{"formula": "Pd4Cu2AgH3", "sg": "I4mm, tetragonal", "xc": "r²SCAN+rVV10", "density [g/cm³]": 10.23, "energy above competing phases [meV/atom]": 37, "cohesive energy [eV/atom]": 3.69, "states at Fermi level [per eV per atom]": 0.21}
{"formula": "Zn3CrN4", "sg": "Pmn21", "xc": "r2SCAN", "shear modulus [GPa]": 69, "Young's modulus [GPa]": 182}
{"formula": "SrSmNiO4 (103) surface", "sg": "I4mm, tetragonal", "xc": "r2SCAN", "surface energy [J/m2]": 1.4}
{"formula": "CuCl2 (copper(II) chloride)", "sg": "Pnnm, orthorhombic", "xc": "HSE06", "calculated band gap [eV]": 2.9}
{"formula": "Cu5AgBe3Al", "sg": "P4mm, tetragonal", "case": "spin-orbit: if heavy", "xc": "r2SCAN", "logarithmic mean energy of the phonons that couple [meV]": 22.5, "product of λ and the phonons' mean square energy in r2SCAN, with any correction for spin-orbit coupling [meV²]": 292}
{"formula": "GeSe (germanium selenide)", "sg": "C2/m, monoclinic", "experiment": "GeSe (Pnma): band gap = 1.08 eV (powder, optical reflectance)", "xc": "HSE06", "calculated band gap [eV]": 0.0}
{"formula": "ordered ZnGa0.25Al0.75", "sg": "R-3m, rhombohedral", "xc": "r2SCAN", "formation energy [eV/atom]": 0.0}
{"formula": "Co5Pt", "sg": "R-3m", "case": "(02-21) surface", "xc": "r2SCAN", "surface energy [J/m2]": 2.2}